Calculated properties

Task: estimate the DFT-LDA result for trigonal VWSe2Te2 (P3m1, trigonal) (on the lattice of WMoSe2Te2) (remark: doubtful).
Answer: density of states within about 0.2 eV of the Fermi level 0.369 states/eV per atom and spin polarisation near the Fermi level -16.08 %

In the lab, SnTe (Fm-3m) shows a volume of 31.45 Å³/atom (diffraction).
Q: What does optB88-vdW give for SnTe (P63/mmc)?
A: The volume is 34.9 Å³/atom.

Experimentally, Ag3AsSe3 (R3c) has a volume of 23.06 Å³/atom (diffraction).
Q: What does PET-OMat-S+D3(BJ) (machine-learned potential) give for rhombohedral Ag3AsSe3 (R3c, rhombohedral) (remark: doubtful: it relaxed to a cell whose proportions differ from the given one's by over 8%)?
A: The volume is 22.1 Å³/atom.

Q: What does GGA-PBEsol give for rhombohedral NiCoFe3 (R3m, rhombohedral)?
A: The volume is 10.6 Å³/atom.

Q: What does MACE-MPA-0 (machine-learned potential) give for CoNi2Cu (P3m1)?
A: The bulk modulus is 178 GPa.

Q: What does GGA-PBE give for Y3Ni2GeSi (Pbcm)?
A: The formation energy is -0.72 eV/atom.

Task: estimate the GGA-PBEsol result for monoclinic Ta3CrV2C6 (C2/m, monoclinic).
Answer: volume 9.9 Å³/atom

Task: estimate the DFT-LDA result for ScIn2P2As (P-6m2).
Answer: density of states within about 0.2 eV of the Fermi level 0.123 states/eV per atom

Task: estimate the GGA-PBEsol result for monoclinic NiCoGeSi (P2_1/m, monoclinic) (+1% biaxial strain in the (010) plane).
Answer: longest distance from Ni to its first shell of neighbours 2.781 Å and strain normal to the (010) plane -1.632 %

Measurements on Mn3O4 (body-centred tetragonal, I41/amd) find a saturation moment per atom of 0.264 μB.
Q: What does LDA+U give for cubic spinel trimanganese tetroxide?
A: The net magnetic moment is 0.43 μB/atom.

Q: What does GGA-PBEsol give for rhombohedral ZnMg6S7 (R-3m, rhombohedral) (+2% uniaxial strain along [0001])?
A: The volume is 17.3 Å³/atom.

Task: estimate the GGA-PBEsol result for orthorhombic Pt2V (Immm, orthorhombic) (on the lattice of VNi2).
Answer: calculated band gap 0.00 eV

Q: What does PET-OMAD-S (machine-learned potential) give for orthorhombic HLuO2 (Pmn2_1, orthorhombic)?
A: The bulk modulus is 105 GPa.

Q: What does GGA-PBE give for hexagonal NbSiC2 (P6_3mc, hexagonal)?
A: The density of states within about 0.2 eV of the Fermi level is 0.429 states/eV per atom.

Task: estimate the GGA-PBE result for orthorhombic Cu2SrO3 (Cmmm, orthorhombic) (-3% biaxial strain in the (001) plane).
Answer: longest distance from Cu to its first shell of neighbours 1.931 Å

Task: estimate the r2SCAN+rVV10 result for rhombohedral GaBAsP (R3m, rhombohedral) (+0.75% uniaxial strain along [1-100]).
Answer: lattice constant a 3.628 Å, lattice constant c 17.87 Å, density 4.580 g/cm³, mean distance to the nearest neighbour 2.094 Å, shortest distance from As to its first shell of neighbours 2.190 Å and longest distance from As to its first shell of neighbours 2.431 Å

Q: What does PBE0@PBE give for trigonal ZnHgCd2S4 (P3m1, trigonal) (on the lattice of Cd2HgZnSe4)?
A: The calculated band gap is 1.92 eV.

Task: estimate the GGA-PBE result for a sheet of HfSnS4.
Answer: ionization energy 6.54 eV

Task: estimate the vdW-DF-C09 result for SrCu3Ru4O12 (Im-3).
Answer: net magnetic moment 0.00 μB/atom

Q: What does Stillinger-Weber (force field) give for trigonal HgCdSeTe (P3m1, trigonal)?
A: The volume is 30.7 Å³/atom.

Q: What does PBE+D3(BJ) give for InGa3Se3S (P3m1) (+1% uniaxial strain along [0001])?
A: The lowest optical phonon at the zone centre (negative if imaginary) is 17.24 cm⁻¹.

Q: What does GGA-PBE give for β-lithium aluminide?
A: The volume is 16.0 Å³/atom.

In the lab, unstrained CoF2 (P42/mnm) shows a volume of 11.69 Å³/atom (diffraction).
Q: What does PW91 give for tetragonal CoF2 (cobalt difluoride) (P4_2/mnm, tetragonal) (+1.6% biaxial strain in the (001) plane)?
A: The volume is 12.2 Å³/atom.

Task: estimate the PBE+U result for K3Fe2NiF9 (P4/mmm).
Answer: volume 14.3 Å³/atom